Simulation summary

We ran PBEsol on a (001) film of IrGe (about 9 Å thick, with Pb for the outermost Ge) and found that its mean distance to the closest neighbouring atom is 2.491 Å, its thickness between the outermost atoms is 9.384 Å and its separation between a replacement atom and the closest atom in the rest of the thin film is 2.799 Å. We ran mBJ on TaNbSb2O10 in P1 and found that its me* is 0.92 m_0. When a (001) slab of orthorhombic Ge6V2W in C222, no. 21 (6.6-Å-thick slab) is calculated with PBE, the specific surface energy is 1.44 J m⁻². When a (10-10) slab of hexagonal Al5W in P6_322, no. 182 (8.4-Å-thick slab) is calculated with revPBE (remark: doubtful: it includes the strain energy of another functional's geometry), the specific surface energy is 2.06 J m⁻². When a Pb dopant on a Sb site (Pb_Sb) (site 1 of 2) in a sheet of BiSb2ScTe6 (1/4 substitution) is calculated with WC (remark: doubtful), the electron work function is 4.98 eV. When the (111) surface of L12 AgPt3 in Pm-3m (9.1 Å film) is calculated with RPBE (remark: doubtful: it includes the strain energy of another functional's geometry), the specific surface energy is 0.84 J m⁻². We ran r²SCAN on a (010) slab of calcium carbide-II in C2/c, no. 15 (4.1-Å-thick slab) and found that its mean distance to the closest neighbouring atom is 1.651 Å, its vertical distance between the film's topmost and bottommost nuclei is 2.996 Å and its closest atom–atom distance is 1.251 Å. Experiment gives CdTe (wurtzite, P63mc) a band gap of 1.53 eV (nanostructure, micro-photoluminescence). When the (10-10) surface of wurtzite CdTe in P63mc (16.2 Å film) is calculated with r²SCAN+rVV10, the computed electronic band gap is 1.45 eV.